Computed values

Crystal; Symmetry; Case; measured; Functional; Remark; IP [eV]
wurtzite GaAs; P63mc; (11-20) surface, 8.0 Å film; GaAs (F-43m): ionisation energy = 5.56 eV; PBEsol; -; 5.23
SiGe; R-3m; (10-10) surface, H-terminated 3.4 Å slab; -; PBE; -; 5.23
cesium hexaiodostannate; Fm-3m; (111) surface, film thickness 13.3 Å; Cs2SnI6 (Fm-3m): ionisation energy = 5.94 eV (powder, 300 K, UPS); PBEsol+D3; -; 5.55
Ga₂SeS; P3m1; sheet, 2L; -; PBE+D3(BJ); doubtful; 5.44
Sc₃In₂N₅; I4/mmm; (110) surface, film thickness 9.2 Å; -; r2SCAN; -; 4.28
rock-salt BaS; Fm-3m; (001) surface, 19.3 Å film; BaS (cubic, Fm-3m): ionisation energy = 4.9 eV (298 K, photoelectric threshold); r2SCAN; -; 4.38
ScAlN2; R-3m; (11-20) surface, 6.1 Å film; -; LDA; -; 4.12
In4Ga4Se3STe4; -; sheet; -; LDA; doubtful; 5.57
scandium tantalate; P-1; (010) surface, film thickness 10.2 Å; -; revTPSS; -; 3.51
corundum-type indium(III) oxide; R-3c; (0001) surface, film thickness 12.3 Å; In2O3 (Ia-3): ionisation energy = 8.15 eV; PBE; -; 6.28
Ga₂AlPAs₂; P3m1; (11-20) surface, film thickness 6.0 Å; -; PBE; -; 5.26
aluminum tantalate; P2/c; (001) surface, film thickness 4.9 Å; -; PBEsol; -; 6.84
cubic strontium fluoride; Fm-3m; (311) surface, film thickness 10.6 Å; SrF2 (Fm-3m): ionisation energy = 10.96 eV (printed as work function, Fermi energy plus half the gap); HSE06@PBE; -; 8.72
cubic thallium(I) iodide; -; (110) surface, film thickness 8.9 Å; TlI (Cmcm): ionisation energy = 5.6 eV (p-type); PBEsol; -; 5.36
sodium yttrium sulfide; R-3m; (11-20) surface, film thickness 5.9 Å; -; PBEsol; -; 4.53
WMoTe₄; Cm; sheet, 1-layer-thick film; -; LDA; -; 5.03
cubic boron phosphide; -; (110) surface, film thickness 11.3 Å; -; HSE06@PBE; -; 5.99
chalcopyrite AgGaS2; I-42d; (110) surface, 8.2 Å film; -; PBE+D3(BJ); -; 5.96
Sc₂GaN₃; Immm; (010) surface, film thickness 8.9 Å; -; r2SCAN; -; 4.16
Ge5SSeTe3; Cm; (010) surface, 6.2 Å film; -; PBE; -; 4.98
α-quartz silica; P3₂21; (0001) surface, film thickness 9.1 Å; SiO2 (amorphous): ionisation energy = 9.4 eV; PBEsol; -; 8.36
YBi2SbS6; Cm; sheet, 1 layer; -; PBE+D3(BJ); doubtful; 5.92
bronze-phase titanium dioxide; -; (110) surface, film thickness 10.7 Å; TiO2 (P42/mnm): ionisation energy = 8 eV ((110) face); PBE; -; 7.28
RbScO₂; R-3m; (11-20) surface, film thickness 8.0 Å; -; PBE; -; 3.28